When BaOSZn (space group Cmcm) is calculated with DFT (PBEsol), the unit-cell parameter a is 3.922 Å, the b-axis lattice constant is 12.80 Å, the unit-cell edge length c is 6.071 Å, the ρ is 5.464 g/cm^3, the mean nearest-neighbour distance is 2.274 Å and the minimum interatomic distance is 1.978 Å. Measurements on it find a = 3.962, b = 12.854, c = 6.117 Å (240 K, diffraction, on the paper's own axes).